DFT results

Task: estimate the HSE06+D3(BJ) result for C17H10N5O8S4 (P-1).
Answer: theoretical electronic band gap 1.03 eV

Q: What does DFT-HSE06 give for In7AlAs2Sb6 (Pm) (same cell size and shape as Ga7AlAs2Sb6) (remark: doubtful: the cells may differ in a second way, such as a distortion that only some of them made, so their differences needn't come from the stated change)?
A: The theoretical lowest direct band-gap energy E_dir is 0.769 eV.

Q: What does DFT-HSE06 give for HfZr2VN4 (Cm) (-0.75% uniaxial strain parallel to [100])?
A: The theoretical electronic band gap is 0.00 eV.

Q: What does DFT-PBEsol give for BaCoRh4P2 (Immm)?
A: The atomic volume is 15.3 Å^3/atom.

Task: estimate the DFT-PBEsol result for In2SnN (P63/mmc).
Answer: formation enthalpy 0.21 eV per atom

Q: What does DFT-r2SCAN give for CdPb3SSe3 (Immm) (Imm2 ordering, 42% unlike pairs)?
A: The strong-absorption onset (α = 10 μm⁻¹) is 1.815 eV, the 589 nm reflectivity is 45.94 %, the 589 nm refractive index is 4.918, the optical extinction coefficient at a wavelength of 589 nm is 1.168 and the optical extinction coefficient at a wavelength of 193 nm is 1.402.

Q: What does vdW-DF2 give for WMo2TiSe8 (P3m1)?
A: The N(E) within ~0.4 eV of E_F is 0.224 states/eV per atom.

Task: estimate the RS-DDH result for YbIn2O4 (C2/m) (remark: 4f levels left out).
Answer: theoretical lowest direct band-gap energy E_dir 2.191 eV

Q: What does DFT (LDA) give for MoTe2 (molybdenum(IV) telluride) (C2/m)?
A: The atomic volume is 25.1 Å^3/atom.
Experimentally, MoTe2 (P63/mmc) has a volume of 24.96 Å³/atom (diffraction).

Q: What does DFT-r2SCAN give for TaCr5 (Cmmm)?
A: The N(E) within ~0.2 eV of E_F is 0.564 states/eV per atom.

Task: estimate the DFT-PBEsol result for TiTa7 (P4/mmm) (+2% uniaxial strain parallel to [001]).
Answer: N(E) within ~0.2 eV of E_F 1.546 states/eV per atom, strain-induced change in total energy 2.611 meV/atom and uniaxial stress σ (positive in tension) 2.300 GPa

Q: What does DFT-HSE06 give for C26H18N4Ni (Cmc21) (at 4.5 GPa)?
A: The theoretical lowest direct band-gap energy E_dir is 1.856 eV and the m_h* (harmonic average over directions) is 1.357 m_0.